EAM (force field) run on B2 MgAg, -0.75% biaxial strain in the (111) plane finished: mean atomic volume = 19.5 Å^3/atom [observed: unstrained MgAg (Pm-3m): volume = 18.16 Å³/atom (diffraction)]
GFN1-xTB (tight binding) run on PbSi5C6 (P3m1, trigonal) finished: elastic stiffness c13 = 77.58 GPa, elastic stiffness c33 = 405.2 GPa, elastic stiffness c44 = 94.51 GPa
PBEsol run on WC-type niobium nitride, -1.5% biaxial strain in the (0001) plane finished: mean atomic volume = 10.3 Å^3/atom [observed: unstrained NbN (P-6m2): volume = 10.44 Å³/atom (diffraction)]
LDA run on Ag2LiScF6 (Fm-3m, cubic), at 6 GPa finished: mean atomic volume = 10.9 Å^3/atom
PBEsol run on HfC (hafnium carbide) (Fm-3m, cubic), on the lattice of TiC finished: density of states N(E) averaged over approximately EF ± 0.2 eV = 0.124 states/eV per atom, G_Hill = 292.7 GPa, E_Hill = 747.5 GPa, elastic stiffness c11 = 1214 GPa, elastic stiffness c12 = 230.3 GPa, elastic stiffness c44 = 204.0 GPa [observed: unstrained HfC (B1 NaCl, Fm-3m): shear modulus = 195 GPa (298 K); unstrained HfC (rock salt, Fm-3m): Young's modulus = 424 GPa]
PBE run on Au2BiAsO8 (C2, monoclinic) finished: average electron effective mass = 1.51 mₑ
PBE run on GeCrTe3, 2D slab finished: magnetic moment = 0.60 μB per atom
PBEsol run on NbAg (P-6m2, hexagonal) finished: density of states N(E) averaged over approximately EF ± 0.2 eV = 0.801 states/eV per atom, Fermi velocity averaged over the Fermi surface = 5.521 10⁵ m/s
SevenNet-l3i5 (machine-learned potential) run on AuBiO2 (P4mm, tetragonal) (remark: doubtful: it relaxed to a cell whose proportions differ from the given one's by over 8%; without LO-TO splitting) finished: ω_max(Γ) = 394 cm⁻¹
PBEsol+D3(BJ) run on CuTe2I (P21/c, monoclinic), +2.25% shear strain between [001] and [010] (remark: doubtful) finished: average electron effective mass = 0.38 mₑ
PBEsol run on ordered Sn0.5Si1.5GeC (Amm2, orthorhombic) finished: mean atomic volume = 16.3 Å^3/atom
PET-OMat-S (machine-learned potential) run on SrCaTiSnO6 (I-4, tetragonal), -1.5% biaxial strain in the (100) plane finished: mean atomic volume = 12.4 Å^3/atom
WC run on KYTi2O6 (P4/mmm, tetragonal), on the lattice of KYHf2O6 (remark: doubtful) finished: average electron effective mass = 0.63 mₑ
PET-OMat-S (machine-learned potential) run on In4Ga2PAs5 (C2, monoclinic) finished: mean atomic volume = 27.1 Å^3/atom
PET-OMat-S (machine-learned potential) run on ordered AgSe0.5S0.5 (R-3m, rhombohedral) finished: lowest Γ-point phonon frequency excluding acoustic modes (imaginary reported as negative) = -90.56 cm⁻¹
PBE run on Pd3Co5Si8 (Cm, monoclinic) finished: ⟨d⟩ from the Pd site to its 10 NNs = 2.618 Å
GW (G0W0@PBE) run on CuAu-ordered GaAlN2 (P-4m2), -3% uniaxial strain along [001], other dimensions held finished: theoretical E_gap = 4.62 eV
ADP (force field) run on hcp nickel (P63/mmc, hexagonal) finished: G_Hill = 69.76 GPa, E_Hill = 182.5 GPa, total energy with respect to the face-centered cubic phase = 22.13 meV per atom, Poisson's ratio (Voigt–Reuss–Hill average) = 0.308, longitudinal sound speed in the polycrystalline material = 5.314 km/s, transverse sound velocity vt of the polycrystalline aggregate = 2.799 km/s [observed: Ni (Fm-3m): shear modulus = 77 GPa (approximate), transverse speed of sound = 3 km/s (polycrystal, 295 K); Ni (fcc, Fm-3m): Young's modulus = 207 GPa (average); Ni (phase not stated): Poisson's ratio = 0.31 (commercially pure, 99.5% Ni), longitudinal speed of sound = 6.04 km/s (bulk (plate) velocity)]
PBE run on Zr3Ge3N8 (Imm2, orthorhombic), +2% uniaxial strain along [001] finished: mean atomic volume = 12.6 Å^3/atom
LDA run on corundum V2O3 (R-3c), -0.75% biaxial strain in the (0001) plane finished: theoretical E_gap = 0.00 eV [observed: unstrained V2O3 (C2/c): band gap = 0.6 eV (at an unstated temperature)]
GW (G0W0@PBEsol) run on ordered Ge0.5Si0.5O2 (C2, monoclinic), at 12 GPa finished: theoretical minimum direct band gap = 7.099 eV
LDA (VWN) run on HfW3O8 (Immm, orthorhombic) finished: density of states N(E) averaged over approximately EF ± 0.4 eV = 0.372 states/eV per atom
PBE+D3(BJ) run on InAl3O6 (Cm), -0.5% biaxial strain in the (001) plane (remark: doubtful) finished: reciprocal of the direction-averaged inverse hole effective mass = 2.761 mₑ
PBE run on Ag (Fm-3m) finished: mean atomic volume = 18.1 Å^3/atom [observed: volume = 17.06 Å³/atom (diffraction)]